Computed values

## Sn4Se3Te [Pm]
rev-vdW-DF2 results
hole eff. mass (directional harmonic avg.): 0.288 mₑ

## orthorhombic Lu5BiTe4 [Immm]
r2SCAN results
heat of formation: -1.19 eV/atom

## 2H-InAs, biaxial ε_∥ = +1.6%, (10-10) plane
r2SCAN results
calculated E_g: 0.00 eV
observed: InAs (wurtzite, P63mc): band gap = 0.48 eV (nanostructure, 10 K, polarized photocurrent spectroscopy)

## AgNCO [P21/m]
HSE06+D3 results
remark: doubtful
hole eff. mass (directional harmonic avg.): 1.464 mₑ

## Sr2SnH8 [C2/m], -2% biaxial strain in the (001) plane
PBEsol results
volume per atom: 13.8 Å³/atom

## monoclinic Fe10SnSi [C2/m]
r2SCAN results
density of states N(E) averaged over approximately E_F ± 0.4 eV: 0.598 states/eV per atom
spin polarization P close to the Fermi level: -41.26 %
maximum local spin moment: 2.757 μ_B

## monoclinic Ti2NbVO8 [P2/m]
PBEsol+DMFT results
long-time d-shell moment in the paramagnet (maximum over sites): 1.895 μ_B
maximum equal-time d-shell moment: 2.154 μ_B

## ZrS2, sheet, on the lattice of SnS2
MS2 results
hole eff. mass (directional harmonic avg.): 0.287 mₑ

## orthorhombic Cu2SnS3 [Immm]
PBEsol results
volume per atom: 16.4 Å³/atom
observed: Cu2SnS3 (Cc): volume = 20.11 Å³/atom (diffraction)

## trigonal NiIr2Si2 [P-3m1]
PBEsol results
density of states N(E) averaged over approximately E_F ± 0.2 eV: 0.548 states/eV per atom

## Cu3Se2 [R32], at 12 GPa
r2SCAN results
volume per atom: 15.0 Å³/atom
observed: Cu3Se2 (P-421m) at ambient pressure: volume = 17.56 Å³/atom (diffraction)

## tetragonal Hg2SnS2Te [I4/mmm]
r2SCAN results
remark: doubtful
heat of formation: -0.09 eV/atom

## orthorhombic CsMg3CdAs3 [Pmm2]
MACE-MPA-0 (machine-learned potential) results
volume per atom: 27.9 Å³/atom

## cubic LiHfCoGe [F-43m]
HSE06 results
K_0: 156 GPa

## CdBr2, sheet, +2% uniaxial strain in its plane, at right angles to a shortest lattice vector
LDA results
energy relative to the unstrained structure: 1.559 meV atom⁻¹
uniaxial stress (tension positive): 0.552 N/m

## tetragonal WO2 [I4_1/amd]
rev-vdW-DF2 results
heat of formation: -1.94 eV/atom
observed: WO2 (P21/c): formation enthalpy = -570 kJ/mol (298 K)

## Sc2NiAl4Ge2 [I4/mmm]
PBEsol results
heat of formation: -0.61 eV/atom

## orthorhombic NiPdIn2 [Pmm2], biaxial ε_∥ = -0.5%, (001) plane
PBEsol results
calculated E_g: 0.00 eV

## orthorhombic Mn5Ga [Cmmm]
TM results
magnetic moment per atom: 0.60 Bohr magnetons per atom

## tetragonal EuFCl [P4/nmm], uniaxial strain ε = -1% along [001]
r2SCAN results
electron band mass: 0.70 mₑ

## monoclinic C38H22 [P2_1/c], 2 GPa
HSE06+D3 results
a-axis lattice constant: 11.16 Å
lattice parameter b: 5.711 Å
unit-cell parameter c: 17.68 Å
density: 1.432 g/cm^3
mean nearest-neighbour distance: 1.154 Å
minimum distance from C to its nearest neighbors: 1.078 Å
observed: C38H22 (P21/c): a = 11.787, b = 5.957, c = 18.334 Å (single crystal, 173 K, single-crystal X-ray diffraction, on the paper's own axes)

## rhombohedral Na2LiAu3C6 [R32]
r2SCAN results
electron band mass: 0.30 mₑ

## In2BPAs2 [Imm2]
PBEsol results
heat of formation: 0.12 eV/atom

## tetragonal Sr2Pd3ZnGe4 [P-4m2], under uniaxial strain of +1% in the [001] direction, other dimensions fixed
PBEsol results
density of states N(E) averaged over approximately E_F ± 0.2 eV: 0.458 states/eV per atom
energy relative to the unstrained structure: 0.801 meV atom⁻¹
axial stress under uniaxial loading (tensile positive): 1.245 GPa